compound; space group; functional; result; expt.
LuAg2; I4/mmm, no. 139; DFT (LDA); "cell length a 3.558 angstrom; length of lattice vector c 8.878 angstrom"; a = 3.628, c = 9.113 Å (MoSi2 type)
Tl3VS4; I-43m, no. 217; vdW-DF2; cell length a 7.889 angstrom; a = 7.497 Å (cubic)
cubic La2O3; -; rVV10; cell length a 11.457 angstrom; a = 11.327 Å (cubic)
Sr3Cu2Sc2O5S2; I4/mmm, no. 139; rVV10; "cell length a 4.105 angstrom; length of lattice vector c 26.165 angstrom"; a = 4.076, c = 25.985 Å (diffraction)
bowieite (Rh2S3); -; SCAN; "cell length a 8.499 angstrom; unit cell dimension b 5.995 angstrom; length of lattice vector c 6.151 angstrom"; a = 8.462, b = 5.985, c = 6.138 Å (diffraction, on the paper's own axes)
K2Mn(SO4)2·2H2O; P-1, no. 2; rVV10; "cell length a 6.509 angstrom; unit cell dimension b 7.287 angstrom; length of lattice vector c 10.758 angstrom; interaxial angle alpha 72.56 degrees; unit cell parameter beta 74.31 degrees; interaxial angle gamma 70.13 degrees"; -
NiCr2O4; Fd-3m; rVV10; cell length a 8.359 angstrom; a = 8.328 Å
celestite (SrSO4); -; revPBE+D3; "cell length a 8.384 angstrom; unit cell dimension b 5.415 angstrom; length of lattice vector c 6.931 angstrom"; a = 8.36 Å (synchrotron powder XRD, on the paper's own axes)
V5Ge3; I4/mcm, no. 140; revTPSS; "cell length a 9.485 angstrom; length of lattice vector c 4.777 angstrom"; a = 9.55, c = 4.83 Å (W5Si3 type)
YAP (YAlO3); -; DFT-PBE; "cell length a 5.385 angstrom; unit cell dimension b 7.440 angstrom; length of lattice vector c 5.213 angstrom"; a = 3.68 Å (perovskite, cubic or pseudocubic cell, on the paper's own axes)
VMoO5; P4/n; vdW-DF2; "cell length a 6.751 angstrom; length of lattice vector c 4.531 angstrom"; a = 6.608, c = 4.265 Å (diffraction)
IrGe; Pnma; BEEF-vdW; "cell length a 5.635 angstrom; unit cell dimension b 3.622 angstrom; length of lattice vector c 6.352 angstrom"; a = 5.6, b = 3.494, c = 6.287 Å (295 K, powder X-ray diffraction, on the paper's own axes)
orthorhombic LaScO3; -; vdW-DF-cx; "cell length a 5.770 angstrom; unit cell dimension b 8.051 angstrom; length of lattice vector c 5.652 angstrom"; a = 5.794, b = 8.095, c = 5.678 Å (295 K, on the paper's own axes)
Sc5Si3; P63/mcm, no. 193; DFT-PBE; "cell length a 7.896 angstrom; length of lattice vector c 5.829 angstrom"; a = 7.861, c = 5.812 Å (Mn5Si3 type)
CeSi; Pnma, no. 62; revTPSS; "cell length a 8.111 angstrom; unit cell dimension b 3.857 angstrom; length of lattice vector c 5.814 angstrom"; a = 8.3, b = 3.955, c = 5.952 Å (diffraction, on the paper's own axes)
rock-salt ZrC; Fm-3m, no. 225; r²SCAN0; cell length a 4.698 angstrom; a = 4.687 Å (NaCl type)
o-SiP; -; DFT-PBEsol; "cell length a 3.503 angstrom; unit cell dimension b 20.405 angstrom; length of lattice vector c 13.647 angstrom"; a = 3.526, b = 20.563, c = 13.666 Å (single crystal, 293 K, single-crystal X-ray diffraction, on the paper's own axes)
L12 TmPt3; -; OFR2; cell length a 4.037 angstrom; a = 4.042 Å (ordered Cu3Au type)
AgAsSe2; R-3m, no. 166; vdW-DF3-opt2; "cell length a 3.904 angstrom; length of lattice vector c 19.364 angstrom"; a = 3.915, c = 20.376 Å (diffraction)
Ca2CuO3; Immm; BLYP; "cell length a 3.331 angstrom; unit cell dimension b 3.865 angstrom; length of lattice vector c 12.297 angstrom"; a = 3.259, b = 3.779, c = 12.239 Å (diffraction, on the paper's own axes)
NiSO4; Cmcm, no. 63; DFT-PBE; "cell length a 5.199 angstrom; unit cell dimension b 7.970 angstrom; length of lattice vector c 6.437 angstrom"; a = 5.155, b = 7.842, c = 6.338 Å (diffraction, on the paper's own axes)
TiCoSn; F-43m; RPBE; cell length a 6.003 angstrom; a = 6.009 Å (diffraction)
Y3Al5O12 garnet; -; HSEsol; cell length a 11.915 angstrom; a = 12.002 Å (garnet)
Ba2SmInTe5; Cmc21; PBE0; "cell length a 4.576 angstrom; unit cell dimension b 20.515 angstrom; length of lattice vector c 14.306 angstrom"; a = 4.535, b = 20.151, c = 14.086 Å (153 K, diffraction, on the paper's own axes)
M'-YTaO4; P2/c; r²SCANh; "cell length a 5.108 angstrom; unit cell dimension b 5.449 angstrom; length of lattice vector c 5.294 angstrom; unit cell parameter beta 96.46 degrees"; a = 5.108 Å (powder XRD, on the paper's own axes)
KAg2PS4; I-42m, no. 121; hybrid DFT (HSE06); "cell length a 6.618 angstrom; length of lattice vector c 8.474 angstrom"; a = 6.647, c = 8.169 Å (diffraction)
hexagonal FeGe; P6/mmm; DFT (LDA); "cell length a 4.864 angstrom; length of lattice vector c 3.914 angstrom"; a = 5.003 Å (hexagonal, X-ray diffraction)
Ta4AlC3; P63/mmc; B3LYP; "cell length a 3.153 angstrom; length of lattice vector c 24.219 angstrom"; a = 3.11, c = 24.12 Å (α (413 MAX phase))
cotunnite (PbCl2); Pnma; HSEsol; "cell length a 7.571 angstrom; unit cell dimension b 4.493 angstrom; length of lattice vector c 9.091 angstrom"; a = 7.605 Å (compiled crystal data, on the paper's own axes)
RbBiGeS4; P21/c, no. 14; hybrid DFT (HSE06); "cell length a 6.713 angstrom; unit cell dimension b 6.997 angstrom; length of lattice vector c 18.253 angstrom; unit cell parameter beta 108.01 degrees"; -
NaCl-type ThN; -; DFT-PBE; cell length a 5.176 angstrom; a = 5.159 Å (NaCl type, 298 K, melted, up to 1.2% oxygen impurity, Debye-Scherrer X-ray diffraction)
CsTbCdSe3; Cmcm, no. 63; revPBE; "cell length a 4.367 angstrom; unit cell dimension b 16.820 angstrom; length of lattice vector c 11.373 angstrom"; a = 4.261, b = 15.832, c = 11.11 Å (153 K, diffraction, on the paper's own axes)